In2CO (R-3m) was studied in r²SCAN, where its formation energy equals -0.19 eV per atom.
LiS2Y (I4_1/amd, tetragonal) (+1.6% (001) biaxial strain) was studied in GGA-PBEsol, where its lowest optical phonon at the zone centre (negative if imaginary) equals 103.9 cm⁻¹, its mean electronic relative permittivity equals 6.264, its long-wavelength refractive index (mean over directions) equals 2.503 and its birefringence (extraordinary less ordinary index) equals -0.034.
AlGa4Ni6Tl (I4/mmm, tetragonal) was studied in MACE-MPA-0 (machine-learned potential), where its shear modulus (Hill average) equals 30.04 GPa, its Young's modulus (Hill average) equals 84.15 GPa, its elastic constant C11 equals 208.8 GPa, its elastic constant C12 equals 83.22 GPa, its elastic constant C13 equals 131.9 GPa and its elastic constant C33 equals 159.2 GPa.
Al2CaGa2O7 (P-1, triclinic) was studied in HSE (remark: doubtful: it includes the strain energy of another functional's geometry), where its energy of mixing from CaGa4O7 and CaAl4O7 in the C2/c structure equals 2.567 meV/atom.
AgAuSc (I4mm, tetragonal) was studied in r²SCAN+SOC, where its volume equals 18.3 Å³ per atom.
FeGe4Pd2RuSr2 (C222, orthorhombic) was studied in vdW-DF2 (remark: doubtful), where its largest spin moment on one atom equals 2.057 μB and its energy of mixing from SrPdRuGe2 and SrPdFeGe2 in the I-4m2 structure equals 5.037 meV/atom.
Experimentally, unstrained La2O7Si2 (phase not stated) has a refractive index of 1.752 (at 589 nm, least principal value). La2O7Si2 (C2/m, monoclinic) (in the La2Ti2O7 lattice) was studied in r²SCAN+D3(BJ)-ATM, where its lowest optical phonon at the zone centre (negative if imaginary) equals 56.38 cm⁻¹, its mean electronic relative permittivity equals 3.130 and its long-wavelength refractive index (mean over directions) equals 1.769.
RuWCN (I41md) was studied in LDA, where its density of states within about 0.2 eV of the Fermi level equals 0.623 states/eV per atom.
PtNi5 (P-6m2) (-0.75% biaxial strain in the (0001) plane) was studied in HSE (remark: doubtful: the run may have ended in a false, metastable or unconverged electronic or spin state), where its energy relative to the unstrained cell equals 75.74 meV/atom.
Within LDA, Ti3S2Se4 (P3m1) (on the lattice of Zr3S2Se4) (remark: doubtful: the gap is so narrow that the bands may be crossed or inverted) is found to have a computed band gap of 0.08 eV.
Experiment gives La3CuGeSe7 (P63) a volume of 25.46 Å³/atom (diffraction). Within r²SCAN+D3(BJ), La3CuGeSe7 (P63) is found to have a volume of 25.4 Å³ per atom.
Within r²SCAN+rVV10, CNNaO (R3m, rhombohedral) (P = 10 GPa) is found to have an electron effective mass of 0.59 electron masses.
Within r²SCAN, Cl4HgK2 (C2/m, monoclinic) is found to have a mean distance from Cl to its nearest neighbour of 2.675 Å.
As measured, InGaO3 (P63/mmc) has a volume of 11.42 Å³/atom (diffraction). InGaO3 (Cmc21) was studied in PET-MAD-S 1.6+D3(BJ) (machine-learned potential), where its volume equals 12.3 Å³ per atom.
Ni3PtSe6 (R3, rhombohedral) was studied in GGA-PBEsol, where its elastic constant C33 equals 125.3 GPa, its elastic constant C44 equals 38.42 GPa, its Poisson's ratio (Hill average) equals 0.359, its longitudinal speed of sound in a polycrystal equals 4.518 km/s, its transverse speed of sound in a polycrystal equals 2.118 km/s and its elastic Debye temperature equals 273.0 K.
BeLi2SnTe4 (I-4, tetragonal) was studied in GGA-PBEsol, where its computed band gap equals 0.97 eV.
Within GAM, RuTa2 (P4/mmm, tetragonal) is found to have a density of states within about 0.2 eV of the Fermi level of 0.860 states/eV per atom.
KLiSe (P-6m2, hexagonal) was studied in TPSSh, where its computed band gap equals 3.10 eV.
Experiment gives Zr3Si (P42/n) a formation enthalpy of -52 kcal/mol, or -0.564 eV/atom (single crystal, 298.15 K). Within GGA-PBEsol, Zr3Si (I4/mmm) is found to have a formation energy of -0.37 eV per atom.
Within GGA-PBEsol, La2ScZn3 (P4/mmm, tetragonal) is found to have a resistivity times mean free path, ρλ (in the basal plane) of 10.78 10⁻¹⁶ Ω m², a resistivity times mean free path, ρλ (along c) of 19.57 10⁻¹⁶ Ω m², a Poisson's ratio (Hill average) of 0.308, a longitudinal speed of sound in a polycrystal of 3.843 km/s, a transverse speed of sound in a polycrystal of 2.022 km/s and an elastic Debye temperature of 238.8 K.
Within r²SCAN, BaCa2NbO9SrTa (P3m1, trigonal) is found to have a mean electronic relative permittivity of 3.638, a long-wavelength refractive index (mean over directions) of 1.907 and a birefringence (extraordinary less ordinary index) of -0.162.
Within PET-OMAD-S (machine-learned potential), AgBrCaI5 (P1, triclinic) (in the SrAgI5Br lattice) (remark: without LO-TO splitting) is found to have a highest zone-center phonon of 169 cm⁻¹.
BrCl5Cs2Pb (I4mm, tetragonal) was studied in GGA-PBEsol (remark: doubtful), where its hole mass (harmonic mean over directions) equals 1.282 m_e.
Within GGA-PBEsol, Ag3Cs4CuPo4 (I-42m, tetragonal) (remark: doubtful: the cell and its end members may not have kept one structure) is found to have an energy of mixing from CsAgPo and CsCuPo in the P4/nmm structure of 5.548 meV/atom.